We ran r2SCAN on AgCoFeCr (space group F-43m) (same cell size and shape as CrFeCoZn) and found that its net magnetization is 1.95 Bohr magnetons per atom.
We ran r2SCAN on NbRuSr2O6 (space group I4/m) ((001)-plane biaxial strain: -0.8%) and found that its net magnetization is 0.10 Bohr magnetons per atom.
We ran PBE+D3(BJ) on Ga2Ag2SSe3 (space group P3m1) and found that its atomic volume is 24.5 Å^3/atom.
As measured, SnS2 (P63mc) has a = 3.65, c = 11.8 Å (berndtite-4H). As measured, SnS2 (berndtite, P-3m1) has a density of 4.5 g/cm³ (synthetic). We ran PBE+D3(BJ) on 4H-SnS2 (space group P63mc) and found that its lattice constant a is 3.669 Å, its c-axis lattice parameter is 11.60 Å, its ρ is 4.490 g/cm³, its mean distance to the closest neighbouring atom is 2.584 Å and its closest interatomic contact involving tin is 2.583 Å.
We ran r²SCAN0 on MnO (space group Pmc21) and found that its net magnetization is 0.00 Bohr magnetons per atom.
We ran r²SCAN+D3(BJ) on GaB2N2P (space group P3m1) and found that its D(E) averaged from about 0.2 eV below to about 0.2 eV above EF is 0.124 states/eV per atom.
Experiment gives BN (hexagonal (layered), P63/mmc) a smallest direct gap of 6.42 eV (film, 300 K, photocurrent excitation spectroscopy). We ran GW (G0W0@PBE) on h-BN ((0001)-plane biaxial strain: -1%) and found that its calculated Eg^dir is 5.041 eV.
We ran PET-OMAD-S+D3(BJ) (machine-learned potential) on In3GaSe3S (space group P3m1) (+1% biaxial strain in the (0001) plane, other dimensions held) and found that its elastic strain energy is 1.620 meV atom⁻¹ and its average in-plane normal stress (+ tensile, − compressive) is 0.992 GPa.
When ZnCo (space group P-6m2) (+2.25% equibiaxial strain in (0001), other strain components zero) is calculated with WC, the D(E) averaged from about 0.2 eV below to about 0.2 eV above EF is 1.151 states/eV per atom, the avg. Fermi velocity vF is 2.552 10⁵ m/s, the spin polarization near the Fermi level is -63.76 % and the maximum site-projected spin moment is 1.377 μ_B.
As measured, NbS2 (phase not stated) has a formation enthalpy of -356 kJ/mol (298.15 K). We ran PBE+D3(BJ) on NbS2 (space group P63mc) and found that its formation energy from the elements is -1.13 eV per atom.
We ran PBEsol on NbSiC2 (space group P3m1) (+1.5% [1-100] uniaxial strain) and found that its mean transverse normal strain is -0.341 %.
We ran LDA on Al8Cu3Pt2Co3 (space group Pmm2) (remark: doubtful: the smearing may have much effect on the result) and found that its net magnetization is 0.02 Bohr magnetons per atom.
When SnMg2SiP4 (space group I-4) is calculated with PBEsol+D3(BJ), the calculated Eg^dir is 1.626 eV.
We ran PBE+D3(BJ) on VWSe4 (space group P-6m2) (-1.5% [1-100] uniaxial strain) and found that its net magnetization is 0.14 Bohr magnetons per atom.
As measured, unstrained NbLiO3 (R3c) has a smallest direct gap of 3.9 eV (single crystal, 298 K, direct transition). We ran PBEsol on ilmenite-type NbLiO3 ((0001)-plane biaxial strain: -2.4%) and found that its calculated Eg^dir is 3.946 eV.
When Ca2TiSnO6 (space group P4/mmm) is calculated with PBE, the me* is 0.65 m_0.
We ran GW (G0W0@PBEsol) on SiGe (space group P3m1) (+0.75% biaxial strain in the (0001) plane) and found that its calculated Eg^dir is 1.316 eV.
We ran vdW-DF2 on trigonal Te (space group P3221) (-1.5% biaxial strain in the (0001) plane) (remark: doubtful: it relaxed to a cell whose proportions differ from the given one's by over 8%) and found that its elastic strain energy is 1.650 meV atom⁻¹ and its average in-plane normal stress (+ tensile, − compressive) is -0.335 GPa.
We ran MS2 on ZrHfN2 (space group P-6m2) (P-6m2 ordering, 50% unlike pairs) (remark: doubtful: it includes the strain energy of another functional's geometry) and found that its energy relative to the P-6m2 ordering with 17% unlike pairs is -1.936 meV atom⁻¹.
In the lab, HgTe (zincblende, F-43m) shows a band gap of 0.0 eV (298 K, zero-gap, direct). When cinnabar HgTe is calculated with HSE06, the calculated Eg^dir is 1.083 eV.
When AlBN2 (space group P3m1) ((0001)-plane biaxial strain: -1.5%) is calculated with PBEsol, the calculated Eg is 3.53 eV.
We ran PBE on hexagonal InNi2 (external pressure of 12 GPa) (remark: doubtful: the average over energy may be far from the value at the Fermi level itself, and can even change the other way) and found that its D(E) averaged from about 0.2 eV below to about 0.2 eV above EF is 0.603 states/eV per atom.
We ran PBE on Sn3CuAu2 (space group P63/mcm) ((0001)-plane biaxial strain: +1%) and found that its D(E) averaged from about 0.4 eV below to about 0.4 eV above EF is 0.382 states/eV per atom, its elastic strain energy is 1.957 meV atom⁻¹ and its average in-plane normal stress (+ tensile, − compressive) is 1.337 GPa.
When Cr4ZnPdO8 (space group F-43m) is calculated with PBE+U, the formation energy from the elements is -1.98 eV per atom.
We ran PBEsol on Sn2PbBaO6 (space group P4/mmm) (remark: doubtful) and found that its hole effective mass (harmonic mean over directions) is 1.415 m_0.
We ran PBE on SnTiBa2O6 (space group Pmm2) (external pressure of 6 GPa) and found that its lattice constant a is 4.062 Å, its unit-cell parameter b is 8.079 Å, its c-axis lattice parameter is 4.109 Å, its ρ is 6.615 g/cm³, its mean distance to the closest neighbouring atom is 2.137 Å and its shortest Sn–neighbor distance in the first coordination shell is 2.031 Å.
As measured, unstrained C (diamond, Fd-3m) has a smallest direct gap of 7.3 eV (298 K). When cubic diamond (C) ((001)-plane biaxial strain: +1.5%) is calculated with GW (G0W0@PBE), the calculated Eg^dir is 6.946 eV.
When Ti2ZrHfO8 (space group Amm2) is calculated with r2SCAN (remark: doubtful: it includes the strain energy of another functional's geometry), the formation energy from the elements is -3.47 eV per atom.
When cuprite (Cu2O) is calculated with PBEsol, the lowest zone-center optical phonon frequency (negative if imaginary) is 64.56 cm^-1.
We ran PBE on WAs2 (space group C2/m) (+1.5% [100] uniaxial strain) and found that its longest As–neighbour distance in the first coordination sphere is 3.004 Å and its mean transverse normal strain is -0.318 %.
We ran HSE03 on ScInN2 (space group P3m1) and found that its calculated Eg^dir is 2.412 eV.
We ran EAM (force field) on Ni3PdPt2Fe2 (space group Pmm2) (-1.5% [001] uniaxial strain) and found that its atomic volume is 12.3 Å^3/atom.